Simulation summary

Task: estimate the WC result for HfS4Zr (P2/m) (+2% isotropic strain within the (100) plane) (remark: doubtful).
Answer: mean electron effective mass 0.63 electron masses

Task: estimate the PBE result for C2Ni3Ta6V3 (Imm2).
Answer: largest spin moment on one atom 0.000 μB

Q: What does r2SCAN give for CoFeNiPt (Pmmm)?
A: The net magnetic moment is 1.50 μB per atom.
Experimentally, CoFeNiPt (alloy, Fm-3m) has a saturation moment per atom of 1.452 μB (50 K, isothermal magnetization).

Q: What does HSE06@PBE give for orthorhombic-I hafnium oxide?
A: The calculated smallest direct gap is 5.853 eV.
When HfO2 (monoclinic, P21/c) is measured, the smallest direct gap is 5.61 eV (powder, 300 K, diffuse reflectance).

Q: What does PBE give for AlLuO6Sc2 (R3)?
A: The static dielectric constant is 18.6.

Q: What does PBE give for TiZrTe4 (P2/m) (remark: doubtful: it includes the strain energy of another functional's geometry)?
A: The formation energy is -0.91 eV per atom.

Q: What does PBEsol give for CaMn2As2 (P-3m1)?
A: The largest spin moment on one atom is 3.491 μB.

Task: estimate the PBE result for CoFeNi3Pt3 (P-4m2).
Answer: net magnetic moment 1.05 μB per atom

Q: What does r2SCAN give for MnZn (Pm-3m)?
A: The density of states within about 0.2 eV of the Fermi level is 0.489 states/eV per atom, the mean Fermi velocity is 6.374 10⁵ m/s, the spin polarisation near the Fermi level is -41.07 % and the largest spin moment on one atom is 3.824 μB.
Experiment gives Mn0.50Zn0.50 (alloy, β1, CsCl type, Pm-3m) an ordered moment of 3.4 μB (for Mn, canted, total Mn moment, neutron diffraction).

Q: What does PBEsol give for MnTe (manganese telluride) (P63/mmc) ((11-20)-plane biaxial strain: +1.5%, cell clamped out of plane) (remark: doubtful)?
A: The density of states within about 0.2 eV of the Fermi level is 0.333 states/eV per atom.

Task: estimate the PBE0@PBE result for Cd2Ga2O5 (P-3m1) (pressurized to 4 GPa).
Answer: calculated band gap 2.69 eV

Q: What does PBE+D3(BJ) give for Nb2O3Se (P3m1)?
A: The density of states within about 0.2 eV of the Fermi level is 1.013 states/eV per atom.

Task: estimate the LDA result for Ru2Co2Ni (R3m).
Answer: net magnetic moment 0.66 μB per atom

Q: What does LDA give for CuAlCl4 (cuprous aluminum tetrachloride) (Cmmm)?
A: The calculated smallest direct gap is 1.572 eV.
In experiments on CuAlCl4 (P-42c), the optical gap is 4.39 eV (powder, diffuse reflectance).

Q: What does optB88-vdW give for P2SeTe (R-3m) (remark: doubtful)?
A: The mean Fermi velocity is 12.37 10⁵ m/s.

Q: What does PBE give for CdMgSSe (P3m1) (-1.2% isotropic strain within the (10-10) plane)?
A: The lattice constant c is 6.785 Å, the density is 3.950 g/cm³, the mean distance to the nearest neighbour is 2.541 Å, the shortest distance from Cd to its first shell of neighbours is 2.558 Å, the longest distance from Cd to its first shell of neighbours is 2.633 Å and the strain normal to the (10-10) plane is 1.235 %.

Task: estimate the PBE+D3(BJ) result for 3R-tungsten disulfide (-1.5% isotropic strain within the (0001) plane).
Answer: calculated band gap 0.95 eV
As measured, unstrained WS2 (3R, R3m) has an optical gap of 2.07 eV.

Task: estimate the PBEsol result for GdN2Y (P-6m2) (pressurized to 10 GPa).
Answer: net magnetic moment 1.75 μB per atom

Q: What does optB88-vdW give for Hf3S2Se8V2 (P3m1)?
A: The net magnetic moment is 0.14 μB per atom.

Q: What does PBEsol give for C2N2NbTa7 (Pm) (-3.6% isotropic strain within the (010) plane)?
A: The density of states within about 0.4 eV of the Fermi level is 0.345 states/eV per atom, the energy relative to the unstrained cell is 64.02 meV/atom and the mean in-plane stress, positive in tension is -22.51 GPa.

Task: estimate the PBE result for LaNbO4 (I41/a) (+1.5% biaxial strain in the (001) plane, other dimensions held).
Answer: mean distance to the nearest neighbour 1.990 Å, shortest distance from Nb to its first shell of neighbours 1.880 Å and longest distance from Nb to its first shell of neighbours 1.880 Å

Q: What does r2SCAN give for K2CrO4 (potassium chromate) (Cmcm)?
A: The volume is 17.7 Å³ per atom.
As measured, K2CrO4 (Pnma) has a volume of 16.84 Å³/atom (diffraction).

Q: What does RPBE give for cubic indium phosphide (F-43m)?
A: The mean electron effective mass is 0.04 electron masses.
Experiment gives it an electron mass of 0.077 m_e (zincblende, 300 K).

Task: estimate the MACE-MPA-0+D3(BJ) (machine-learned potential) result for Mg3ZnO4 (Pm-3m).
Answer: formation energy -2.61 eV per atom